Task: estimate the LAK result for MoPd2 [Immm] (remark: doubtful: it includes the strain energy of another functional's geometry).
Answer: ΔEf 0.1 eV atom⁻¹

Task: estimate the r2SCAN+D3(BJ) result for Y2SSe2 [R-3m].
Answer: ΔEf -2.2 eV atom⁻¹

Q: What does DFT-LDA give for cubic VMo3 [Fm-3m]?
A: The ΔEf is -0.1 eV atom⁻¹.

Q: What does revTPSS give for B11 TiAg (remark: doubtful: it includes the strain energy of another functional's geometry)?
A: The ΔEf is -0.1 eV atom⁻¹.
As measured, TiAg (P4/nmm) has a formation enthalpy of -3.199 kJ/mol (powder, direct synthesis calorimetry).

Task: estimate the PET-OMAD-S (machine-learned potential) result for tetragonal TaPd [P4/mmm].
Answer: ΔEf -0.3 eV atom⁻¹

Task: estimate the PET-MAD-S 1.6 (machine-learned potential) result for rhombohedral ordered Zn0.25Hg0.75Se0.25Te0.75 [R3m].
Answer: ΔEf -0.3 eV atom⁻¹

Task: estimate the r2SCAN+SOC result for Mg2BeCd3Te6 [P3m1].
Answer: ΔEf -0.7 eV atom⁻¹

Q: What does RPA@r2SCAN give for tetragonal TaSc2Ru3 [P4/mmm]?
A: The ΔEf is -0.6 eV atom⁻¹.

Task: estimate the HSE result for monoclinic CsLiMgO2 [C2/m].
Answer: ΔEf -1.9 eV atom⁻¹

Task: estimate the SCAN+rVV10 result for tetragonal Sc3PdO [I4/mcm] (remark: doubtful: it includes the strain energy of another functional's geometry).
Answer: ΔEf -1.8 eV atom⁻¹

Q: What does PET-OMat-S (machine-learned potential) give for orthorhombic Ti2Mo [Fmmm]?
A: The ΔEf is 0.0 eV atom⁻¹.

Task: estimate the PET-OMat-S (machine-learned potential) result for orthorhombic LaScC [Pmmn].
Answer: ΔEf -0.3 eV atom⁻¹

Task: estimate the WC result for hexagonal Ca3SeC3 [P-6m2].
Answer: ΔEf -0.6 eV atom⁻¹

Task: estimate the BEEF-vdW result for Mg2Pt6B [Fm-3m].
Answer: ΔEf -0.6 eV atom⁻¹

Task: estimate the rev-vdW-DF2 result for trigonal ZrSnSeTe3 [P3m1] (remark: doubtful: it includes the strain energy of another functional's geometry).
Answer: ΔEf -0.4 eV atom⁻¹

Task: estimate the GGA-PBEsol result for Fe2CoSn [F-43m].
Answer: ΔEf 0.0 eV atom⁻¹